SevenNet-l3i5 (machine-learned potential) run on ordered Ge0.5Sn0.5TiO3 in Fm-3m finished: K0 = 194 GPa
SevenNet-l3i5 (machine-learned potential) run on Zn3CaO4 in C2/m finished: K0 = 89 GPa
DFT-PBEsol run on Al2InSc3N6 in P3m1 finished: K0 = 218 GPa
r²SCAN+rVV10 run on sulvanite-type TaCu3S4 finished: K0 = 46 GPa
DFT-PBEsol run on CdAgN in P-6m2 finished: K0 = 93 GPa
SevenNet-l3i5 (machine-learned potential) run on Ti2VSi6 in Fmmm finished: K0 = 139 GPa
PET-MAD-S 1.6+D3(BJ) (machine-learned potential) run on Hg2Mg5SeTe6 in Imm2 finished: K0 = 40 GPa
EAM (force field) run on PtCo in Pm-3m (remark: doubtful: the cell is unstable against strain in DFT) finished: K0 = 233 GPa
DFT-PBE run on Sc3AlN in Pm-3m, on the lattice of Sc3InN finished: K0 = 94 GPa
PET-OMat-S (machine-learned potential) run on WVGe2Si2 in Amm2 finished: K0 = 166 GPa
GFN1-xTB (tight binding) run on Ge-IV finished: K0 = 63 GPa; vs experimental value: Ge (diamond, Fd-3m): bulk modulus = 75 GPa (300 K)
MACE-MPA-0 (machine-learned potential) run on FeRuBi2O6 in R3 finished: K0 = 102 GPa
MACE-MPA-0 (machine-learned potential) run on SrCaSn2O6 in Fm-3m finished: K0 = 146 GPa
PET-OMAD-S (machine-learned potential) run on TiIn in P4/mmm finished: K0 = 98 GPa
MACE-MPA-0 (machine-learned potential) run on In2Ti4BO in P-3m1 finished: K0 = 127 GPa
PET-OMat-S (machine-learned potential) run on NiCo2Ir in P3m1 finished: K0 = 218 GPa
DFT-PBEsol run on SrCuN in P63/mmc finished: K0 = 97 GPa
PET-OMAD-S (machine-learned potential) run on AgInAu4 in R3 finished: K0 = 137 GPa
DFT-PBE run on WC-type HfS in P-6m2 finished: K0 = 154 GPa
MACE-MPA-0 (machine-learned potential) run on Nb3ZrHf2N6 in P3m1 finished: K0 = 284 GPa
SevenNet-0+D3(BJ) (machine-learned potential) run on cubic SnCsI3 in Pm-3m finished: K0 = 16 GPa
PET-OMat-S (machine-learned potential) run on FePd3Cu3Al in P-4m2 finished: K0 = 149 GPa
PET-OMat-S+D3(BJ) (machine-learned potential) run on ordered MgS0.6Se0.2Te0.2 in Imm2 finished: K0 = 52 GPa
EAM (force field) run on NiFe4 in Fmmm finished: K0 = 181 GPa; vs experimental value: Fe0.8Ni0.2 (alloy, ε (hcp), P63/mmc): bulk modulus = 171.8 GPa (high-pressure phase, extrapolated to zero pressure, diamond-anvil XRD)
DFT-PBE run on AgNaS in Pnma finished: K0 = 21 GPa
DFT-PBE run on Zn3PbSn2P6 in P-4m2 finished: K0 = 63 GPa
PET-MAD-S 1.6 (machine-learned potential) run on AlGa5As6 in R3 finished: K0 = 66 GPa
DFT-PBE run on B2 AlNi finished: K0 = 157 GPa; vs experimental value: bulk modulus = 166 GPa
DFT-PBE run on beta-brass (ZnCu) in Pm-3m finished: K0 = 112 GPa; vs experimental value: bulk modulus = 116.2 GPa (298 K, adiabatic)
rev-vdW-DF2 run on L12 Sn3La finished: K0 = 53 GPa; vs experimental value: bulk modulus = 51.5 GPa (295 K, from elastic constants of the neutron phonon dispersion)
Stillinger-Weber (force field) run on ordered HgS0.5Se0.5 in Cm finished: K0 = 59 GPa
SevenNet-l3i5 (machine-learned potential) run on Al2InSb3 in P3m1 finished: K0 = 42 GPa